Q: What does r²SCAN give for Cu2Al3 (I4/mmm) (remark: without LO-TO splitting)?
A: The highest optical phonon frequency at Γ is 277 1/cm.

Q: What does r²SCAN give for CsNaOsO$_{4}$ (I-4, #82) (-1.5% biaxial strain parallel to (100))?
A: The c-axis lattice parameter is 7.923 Å, the ρ$_{calc}$ is 4.243 g/cm3, the mean nearest-neighbour (NN) spacing is 2.047 Å, the smallest first-neighbour distance of sodium is 2.304 Å, the d$_{max}$ from Na to its first coordination shell is 2.326 Å and the lattice strain perpendicular to the (100) planes is 1.137 %.

Q: What does HSE give for HfTiSi (I4/mmm)?
A: The volume per atom is 17.1 Å³/atom.

Task: estimate the vdW-DF3-opt1 result for GaO (gallium monoxide) (Imm2, #44) (uniaxial strain ∥ [010]: +0.5%).
Answer: strain energy per atom -0.016 meV per atom and uniaxial stress (tension positive) 0.458 GPa

Q: What does MACE-MPA-0 (machine-learned potential) give for CSi$_{5}$ (C2/m, #12) (remark: doubtful: it relaxed to a cell whose proportions differ from the given one's by over 8%)?
A: The E$_{f}$ is 0.16 eV per atom.

Q: What does HISS give for MgDyAlPb2 (P3m1)?
A: The volume per atom is 28.7 Å³/atom.

Q: What does DD-RSH-CAM give for Cd$_{3}$STe$_{2}$ (Imm2, #44) (-1% biaxial strain parallel to (001))?
A: The theoretical bandgap is 1.61 eV.

Q: What does HSE give for CeSnO$_{4}$ (P4/mmm, #123) (ε$_{biax}$ = -4.5% in the (001) plane, all other strains zero)?
A: The theoretical bandgap is 2.56 eV.

Task: estimate the LDA result for NaYO$_{2}$ (sodium yttrium oxide) (P6$_{3}$/mmc, #194).
Answer: volume per atom 13.4 Å³/atom
When NaYO2 (C2/c) is measured, the volume is 13.62 Å³/atom (diffraction).

Task: estimate the rMS-RPBEl result for TiAg (P-6m2, #187) (1/1 superlattice).
Answer: volume per atom 17.0 Å³/atom
Measurements on TiAg (P4/mmm) find a volume of 17.17 Å³/atom (diffraction).

Task: estimate the GGA-PBEsol result for Ge2Sn5Si (Cmm2) (-1.5% biaxial strain in the (001) plane).
Answer: DOS within ~0.2 eV of E$_{F}$ 0.117 states/eV per atom, strain energy per atom 3.091 meV per atom and mean in-plane normal stress in the tension-positive convention -1.051 GPa

Q: What does GW (G0W0@HSE06) give for chalcopyrite GaP$_{0.5}$As$_{0.5}$ (I-42d, #122)?
A: The theoretical minimum vertical band gap is 2.249 eV.
Experiment gives GaP0.5As0.5 (alloy, F-43m) a smallest direct gap of 2.04 eV (polycrystal, 1e+17 carriers per cm³, 300 K, electroreflectance).